First-principles data

* SnTiSe$_{3}$Te [P2$_{1}$/m, No. 11]: revPBE mean density of states in a window of roughly ±0.4 eV centred on E$_{F}$ 0.407 states/eV per atom
* molybdenum rhenium telluride (MoReTe$_{4}$) [Cm, No. 8]: rev-vdW-DF2 average volume per atom 26 Å³ per atom
* BaSrHf2O6 [Cmmm], +1.5% uniaxial strain along [100]: GGA-PBEsol longest Ba–X distance (X = first-shell neighbor) 3.110 Å, avg. transverse strain ε$_{T}$ -0.258 %
* InGa$_{3}$P$_{2}$As$_{2}$ [Amm2, No. 38]: PBE+D3(BJ) calculated smallest valence-to-conduction band gap at the same k-point 0.418 eV
* InGa$_{4}$P$_{2}$Sb$_{3}$ [R3m, No. 160], -1.5% biaxial strain parallel to (0001): PBE+D3(BJ) calculated band-gap energy 0.0 eV
* GeSb$_{2}$Se$_{2}$Te$_{2}$ [R3m, No. 160]: PET-MAD-S 1.6 (machine-learned potential) E$_{f}$ 0.0 eV per atom
* intermetallic PtCoAl$_{2}$ [P4/mmm, No. 123]: GGA-PBE average volume per atom 13 Å³ per atom
* zirconium monosulfide (ZrS) [P6$_{3}$/mmc, No. 194]: GGA-PBE mean density of states in a window of roughly ±0.2 eV centred on E$_{F}$ 0.418 states/eV per atom
* BiSbSe$_{3}$, sheet: DFT-LDA ionization energy 5.9 eV
* Li2MnN2 [P-3m1], +1.5% uniaxial strain along [1-100]: GGA-PBEsol net spin moment 0.6 μB/atom
* HfPtS$_{2}$Se$_{2}$, sheet: r²SCAN CBM effective mass 0.39 m_0
* ordered Ga$_{1.5}$In$_{0.5}$O$_{3}$ [Cm, No. 8]: GGA-PBEsol E$_{f}$ -1.8 eV per atom
* iron trigallide (FeGa$_{3}$) [P4$_{2}$/mnm, No. 136], (001) biaxial strain, ε$_{∥}$ = +3%, ε$_{⊥}$ = 0: GGA-PBE average of the two in-plane principal stresses (tension taken as positive) 6.489 GPa
* Mn2AlB2 MAB phase [Cmmm]: DFT-LDA mean density of states in a window of roughly ±0.2 eV centred on E$_{F}$ 0.693 states/eV per atom, largest local magnetic moment (spin contribution) 0.000 μB; vs experimental value: ordered moment 0.71 μB (for Mn, 1.6 K, neutron powder diffraction)
* ZrHfN2 [P4/mmm]: GGA-PBEsol elastic stiffness constant C$_{13}$ 110.9 GPa, elastic stiffness constant C$_{33}$ 611.9 GPa, elastic stiffness constant C$_{44}$ 125.9 GPa, isotropic Poisson ratio (VRH) 0.251, longitudinal sound speed in the polycrystalline material 6.884 km/s, transverse wave speed c$_{T}$ in a polycrystalline solid 3.970 km/s
* lutetium gallium aluminum oxide (LuGaAl$_{2}$O$_{6}$) [R3, No. 146]: MACE-MPA-0+D3(BJ) (machine-learned potential) average volume per atom 10 Å³ per atom